Computed values

| formula | space group | system | theory | remark | result | experiment |
|---|---|---|---|---|---|---|
| trigonal AgAu5Zn3Ga6 | P31m | middle dopant pair | DFT (PBEsol) | doubtful: the cell, or its vacuum, may be too small for this result | E(pair) − E(isolated defects) -0.012 eV | - |
| tetragonal LaRuPdSi2 | I-4m2 | - | vdW-DF3-opt1 | - | DOS near EF (about ±0.4 eV) 0.564 states/eV per atom | - |
| hexagonal Sc4InBiN2 | P-6m2 | neutral indium vacancy, 32-atom cell, μi = μi(pure element) | HSE06 hybrid DFT | doubtful: it includes the strain energy of another functional's geometry | energy of formation 2.4 eV | - |
| rocksalt SrPo | - | - | HSE06 hybrid DFT | - | unit cell dimension a 6.847 Å; calculated density 6.137 g/cc; mean nearest-neighbour (NN) spacing 3.424 Å; average distance from Sr to its 6 nearest neighbors 3.424 Å | a = 6.796 Å, density 6.3 g/cm³ (halite type) |
| cubic LaPt4Ag | F-43m | palladium-for-platinum substitution, substitution level 1/16 | DFT (PBEsol) | - | energy of substitution 0.2 eV | - |
| trigonal Mg2YAs2 | P-3m1 | (10-11) surface plane, thickness t = 13.1 Å | DFT (PBEsol) | - | work function Φ 2.6 eV | - |
| monoclinic Zr2TiGa2 | C2/m | molybdenum-for-titanium substitution, substitution level 1/7 | PET-OMat-S (machine-learned potential) | - | energy of substitution 0.4 eV | - |
| cubic Rb2ReI6 | Fm-3m | (111) surface plane, thickness t = 19.4 Å | r2SCAN meta-GGA | not the ground state | largest local spin magnetic moment μ_spin 2.336 Bohr magnetons | - |
| rhombohedral Ga8P5Sb3 | R3 | neutral phosphorus-on-antimony antisite, periodic cell with 32 atoms | r²SCAN0 | - | calculated widest band gap in the vicinity of the Fermi level 0.954 eV; calculated gap between the highest occupied and lowest unoccupied levels 0.954 eV | - |
| orthorhombic Ba3Sr4O7 | Immm | - | HSE06 hybrid DFT | - | calculated widest band gap in the vicinity of the Fermi level 3.844 eV; calculated gap between the highest occupied and lowest unoccupied levels 3.844 eV | - |
| rhombohedral FrIBrCl | R3m | selenium-for-iodine substitution, substitution level 1/8 | DFT (PBEsol) | - | total spin magnetic moment of the cell 1 Bohr magnetons; largest local spin magnetic moment μ_spin 0.431 Bohr magnetons | - |
| rhombohedral NiGaF6 | R-3 | - | DFT (PBEsol) | - | DOS near EF (about ±0.2 eV) 0.484 states/eV per atom; near-EF spin polarization 99.82 %; largest local spin magnetic moment μ_spin 0.803 Bohr magnetons | - |
| Ti2Ni-type Hf2Rh | - | - | HSEsol | - | DOS near EF (about ±0.4 eV) 0.641 states/eV per atom | - |
| monoclinic Ba2FeCu3Ga10 | Cm | - | PET-OMat-S (machine-learned potential) | - | average volume per atom 19 Å^3/atom | - |
| tetragonal La2AgAu3Sn4 | P-4m2 | neutral gold vacancy (5-fold site), 30-atom cell, μi = μi(pure element) | HSE06 hybrid DFT | doubtful: it includes the strain energy of another functional's geometry | energy of formation 0.9 eV | - |
| monoclinic AgAu3Sn | C2/c | (110) surface plane, thickness t = 9.1 Å | HSE06 hybrid DFT | doubtful: it includes the strain energy of another functional's geometry | specific surface energy 0.6 J/m2 | - |
| LaSe2 | Immm | (100) surface, 8.6 Å film | DFT (PBEsol) | - | VBM depth below vacuum 4.7 eV | - |
| monoclinic LaThPt4Si4 | C2/m | arsenic-for-silicon substitution (site 2 of 2), substitution level 1/12 | PET-OMat-S (machine-learned potential) | - | energy of substitution 0.2 eV | - |
| antiferrodistortive SrTiO3 | - | nitrogen-for-oxygen substitution (6-fold site), 4.17% N-doped | DFT (PBEsol) | - | total spin magnetic moment of the cell 1.001 Bohr magnetons; largest local spin magnetic moment μ_spin 0.358 Bohr magnetons | - |
| Y5AuTe4 | - | (001) film, about 9 Å thick (on the ordered crystal's own axes), with In for the outermost Y | HISS | - | calculated Eg 0.0 eV | - |
| orthorhombic GeS2 | Fdd2 | (100) surface plane, thickness t = 11.9 Å | DFT (PBEsol) | doubtful: the cells may differ in a second way, such as a distortion that only some of them made, so their differences needn't come from the stated change | calculated Eg 1.7 eV | bulk GeS2 (amorphous): optical gap 3.15 eV |
| tetragonal La6SnGe | P4/mmm | - | optB88-vdW | - | DOS near EF (about ±0.4 eV) 1.171 states/eV per atom | - |
| r-TiAl2 | - | (001) surface plane, thickness t = 6.0 Å | DFT (PBEsol) | - | specific surface energy 1.8 J/m2 | - |
| tetragonal Ti3MoGa2 | P4/mmm | (110) surface plane, thickness t = 9.0 Å | r²SCAN-L | - | work function Φ 4.5 eV | - |
| hexagonal Na3Ca3AlSb4 | P63mc | bismuth-for-calcium substitution, substitution level 1/12 | vdW-DF3-opt1 | - | calculated widest band gap in the vicinity of the Fermi level 0.311 eV; calculated gap between the highest occupied and lowest unoccupied levels 0.000 eV | - |
| rhombohedral Cr2RhN | R3m | (11-20) surface plane, thickness t = 8.0 Å | r2SCAN meta-GGA | - | mean nearest-neighbour (NN) spacing 2.032 Å; separation of the film's two opposite outermost atomic planes 7.271 Å; minimum interatomic distance 1.819 Å | - |
| Ca2AuGa | P4/mmm | (110) surface, 10.1 Å film | DFT (PBEsol) | - | mean nearest-neighbour (NN) spacing 2.990 Å; separation of the film's two opposite outermost atomic planes 7.899 Å; minimum interatomic distance 2.926 Å | - |
| cubic RbMgBO3 | P213 | - | DFT (PBEsol) | - | calculated widest band gap in the vicinity of the Fermi level 4.466 eV; calculated gap between the highest occupied and lowest unoccupied levels 4.466 eV | - |
| monoclinic Au5Ag2 | C2/c | (001) surface plane, thickness t = 3.7 Å | HSE06 hybrid DFT | - | DOS near EF (about ±0.2 eV) 0.319 states/eV per atom | - |
| delafossite CuFeO2 | R-3m | manganese-for-iron substitution, substitution level 1/7 | MS0 | - | DOS near EF (about ±0.4 eV) 0.283 states/eV per atom; near-EF spin polarization -92.94 %; total spin magnetic moment of the cell 32 Bohr magnetons; largest local spin magnetic moment μ_spin 4.065 Bohr magnetons | - |
| AgMnO2 | C2/m | (100) surface, 10.7 Å film | r2SCAN meta-GGA | not the ground state | EA 4.2 eV | - |
| tetragonal Ga3Al3N4P2 | P-4m2 | carbon-for-phosphorus substitution, substitution level 1/8 | HSE06 hybrid DFT | - | calculated widest band gap in the vicinity of the Fermi level 0.903 eV; calculated gap between the highest occupied and lowest unoccupied levels 0.000 eV | - |